{"formula": "VAl1.5Pt1.5", "sg": "I4/mmm", "case": "random alloy", "xc": "DFT (r2SCAN)", "volume [Å³/atom]": 14.8}
{"formula": "monoclinic gallium monochloride (GaCl)", "sg": "C2/m", "xc": "r2SCAN+rVV10", "volume [Å³/atom]": 26.6}
{"formula": "SrSb0.5Bi1.5O6", "sg": "P-31m", "case": "random alloy", "xc": "DFT (r2SCAN)", "volume [Å³/atom]": 15.7}
{"formula": "monoclinic LuYO4", "sg": "Cm", "xc": "DFT (r2SCAN)", "volume [Å³/atom]": 12.5}
{"formula": "Lu0.5Sc0.5VO4", "sg": "I41/amd", "case": "random alloy", "xc": "DFT (r2SCAN)", "volume [Å³/atom]": 12.2}
{"formula": "Y0.5Gd1.5Ti2O7", "sg": "Fd-3m", "case": "random alloy", "xc": "DFT (r2SCAN)", "volume [Å³/atom]": 11.9}
{"formula": "La3Fe2O10", "sg": "C2/m", "xc": "DFT (r2SCAN)", "volume [Å³/atom]": 12.8}
{"formula": "tetragonal TmCaLiF6", "sg": "P4_2nm", "xc": "DFT (r2SCAN)", "volume [Å³/atom]": 13.9}
{"formula": "Sc0.75Hf0.25B2", "sg": "P6/mmm", "case": "random alloy", "xc": "DFT (r2SCAN)", "volume [Å³/atom]": 10.0}
{"formula": "cubic BaGe2S5", "sg": "Fd-3m", "xc": "r2SCAN+rVV10", "volume [Å³/atom]": 26.0, "observed": "volume = 25.84 Å³/atom (diffraction)"}
{"formula": "Mo3SCl7", "sg": "P3m1", "xc": "r2SCAN+U+rVV10", "volume [Å³/atom]": 23.7}
{"formula": "NbS0.767N0.233", "sg": "P-6m2", "case": "random alloy", "xc": "DFT (r2SCAN)", "volume [Å³/atom]": 14.6}
{"formula": "TaBS", "sg": "P-3m1", "xc": "r2SCAN+rVV10", "volume [Å³/atom]": 14.0}
{"formula": "monoclinic InPbBr3", "sg": "P2_1/m", "xc": "r2SCAN+rVV10", "volume [Å³/atom]": 35.2}
{"formula": "CaCo0.5Mg0.5Si2O6", "sg": "C2/c", "case": "random alloy", "xc": "r2SCAN+U", "volume [Å³/atom]": 11.1}
{"formula": "ZnTi0.5Ge0.5O3", "sg": "R-3", "case": "random alloy", "xc": "DFT (r2SCAN)", "volume [Å³/atom]": 10.1}